Computed values

| formula | space group | functional | atomic volume [Å³ per atom] | experiment |
|---|---|---|---|---|
| La$_3$PS$_2$ | P-3m1 | r2SCAN+rVV10 | 26.0 | - |
| U2SeS3 | R-3m | r2SCAN+rVV10 | 27.6 | - |
| LiSrNp2O8 | C2/m | r²SCAN | 14.8 | - |
| Pd2Au3Ga2 | C2/m | r²SCAN | 16.1 | - |
| HfGaSe | P4/nmm | r²SCAN | 18.9 | - |
| Ho3NbO7 | P-1 | r²SCAN | 13.0 | - |
| PbTl$_2$LiBr$_5$ | Cmc2$_1$ | r2SCAN+rVV10 | 31.2 | - |
| Zr6RhPt | I4/mmm | r²SCAN | 20.5 | - |
| Ru2IrO6 | P321 | r²SCAN | 10.4 | - |
| ScCaKBr$_6$ | P-31c | r2SCAN+rVV10 | 33.7 | - |
| CuLaH$_4$ | P2$_1$/m | r²SCAN | 10.0 | - |
| AgInSe2 | P3m1 | r2SCAN+rVV10 | 27.9 | AgInSe2 (I-42d): volume 27.00 Å³/atom (diffraction) |
| CeK$_2$Sb$_2$S$_6$ | C2/m | r2SCAN+rVV10 | 28.1 | - |
| Mg(VO)4(PO4)4 | P1 | r2SCAN+U | 11.4 | - |
| RbO$_3$ | P2$_1$/c | r²SCAN | 17.7 | - |
| V$_2$LiO$_6$H | C2/c | r²SCAN | 12.1 | - |